Computed values

Ce4Te3S4 (space group C2/m) by r2SCAN+rVV10 -> computed band gap 0.60 eV
tetragonal Al2CTe (space group I-42d) by DFT-HSE06 -> computed band gap 1.40 eV
trigonal Fe4Ti2O9 (space group P-3) by DFT-r2SCAN -> computed band gap 0.00 eV
rhombohedral HgC2S2O6F6 (space group R-3) by HSE06+D3 -> computed band gap 5.28 eV
rhombohedral Bi2MgSnO6 (space group R3) by DFT-HSE06 -> computed band gap 4.25 eV
Pr2Ni3Ga (space group R-3m) by DFT-PBEsol (remark: 4f levels left out) -> computed band gap 0.00 eV
LiIn5S8 (space group F-43m) by DFT-HSE06 -> computed band gap 1.67 eV
γ-trititanium pentoxide by DFT-r2SCAN -> computed band gap 0.00 eV [measured: Ti3O5 (C2/m): band gap = 0.3 eV (single crystal, 295 K, onset of optical conductivity from polarized reflectivity)]
orthorhombic NdTe3 (neodymium tritelluride) (space group Cmcm) by rev-vdW-DF2 (remark: 4f levels left out) -> computed band gap 0.00 eV
Cu2GaAlTe4 (space group I-42m) by DFT-HSE06 -> computed band gap 1.08 eV [measured: Cu2GaAlTe4 (alloy, I-42d): band gap = 1.45 eV (nanostructure)]
cubic Sc3BiO (space group Pm-3m) by r2SCANh -> computed band gap 0.00 eV
triclinic Ga3AlO6 (space group P-1) by DD-r2SCANH with spin-orbit coupling -> computed band gap 6.13 eV [measured: Al0.5Ga1.5O3 (alloy, monoclinic beta, C2/m): band gap = 5.15 eV (film, XPS energy loss onset)]
rhombohedral Gd3YO6 (space group R-3) by DFT-r2SCAN -> computed band gap 4.35 eV
tetragonal ScTe4 (space group P4/mcc) by r2SCAN+rVV10 -> computed band gap 0.00 eV
GdCu2Zn (space group P63/mmc) by DFT-r2SCAN -> computed band gap 0.00 eV
monoclinic Cd2Sn3O8 (space group C2/m) by evGW0 -> computed band gap 3.48 eV